Calculated properties

Bi3Rb5Sr2 (I4/mmm) by r²SCAN → volume 47.7 Å³ per atom
Cd2MnSeTe2 (Imm2), -2% biaxial strain in the (001) plane by MACE-MPA-0 (machine-learned potential) → volume 32.5 Å³ per atom
GeSbScTe4 (Cmme) by PBE → volume 30.9 Å³ per atom
L12 Pt3Zn (Pm-3m) by MACE-MPA-0 (machine-learned potential) → volume 15.1 Å³ per atom [lab value: volume 14.75 Å³/atom (diffraction)]
rocksalt tantalum(IV) carbide by RPBE → volume 11.4 Å³ per atom [lab value: volume 11.04 Å³/atom (diffraction)]
Pb3Pd2 (P-3m1) by PBEsol → volume 23.1 Å³ per atom
CoFe3 (R-3m) by EAM (force field) → volume 11.6 Å³ per atom
BiCa2O6Ta (P2_1/c) by PBEsol → volume 13.8 Å³ per atom
C2Hf5N3 (I4/mmm), -1.2% [001] uniaxial strain by PET-OMat-S (machine-learned potential) → volume 11.9 Å³ per atom
In2BNAs2 (P3m1), at 4.5 GPa by LDA → volume 18.4 Å³ per atom
ordered HgSe0.5Te0.5 (P4/mmm) by PBE → volume 27.1 Å³ per atom
rhombohedral antimony(III) selenide (R-3m) by LDA → volume 25.5 Å³ per atom [lab value: Sb2Se3 (Pnma): volume 26.92 Å³/atom (diffraction)]
Al2CuPt (P2/m), (001) in-plane biaxial strain of +3% by PBEsol → volume 14.5 Å³ per atom
ordered ZnS0.75Se0.25 (Pm) by LDA → volume 19.3 Å³ per atom
CuSnO2 (P4mm) by PBE+D3(BJ) (remark: doubtful) → volume 15.3 Å³ per atom
ordered Hf0.75Zr0.25O2 (P2/m), under 3 GPa by LAK → volume 12.6 Å³ per atom
ordered Ga0.5In0.5N (P3m1) by MACE-MPA-0 (machine-learned potential) → volume 13.8 Å³ per atom
perovskite barium zirconium trisulfide, (010) in-plane biaxial strain of -1.5% by CHGNet 0.3.0+D3(BJ) (machine-learned potential) → volume 24.2 Å³ per atom
barium titanium oxide (Amm2) by PBE → volume 13.6 Å³ per atom [lab value: volume 12.87 Å³/atom (diffraction)]
wurtzite indium monoantimonide, (11-20) in-plane biaxial strain of +1.2% by rSCAN → volume 35.9 Å³ per atom [lab value: unstrained InSb (F-43m): volume 34.12 Å³/atom (diffraction)]
Pb2Si (Imm2), -1.5% [100] uniaxial strain by MACE-MPA-0 (machine-learned potential) → volume 33.6 Å³ per atom
ordered Sc0.5Ga0.5N (C2/m) by PET-OMat-S (machine-learned potential) → volume 10.8 Å³ per atom
AsBIn2Sb2 (Imm2) by PBEsol → volume 26.0 Å³ per atom
Nb5Ti2 (C2/m), (001) in-plane biaxial strain of +2% by PBE → volume 18.2 Å³ per atom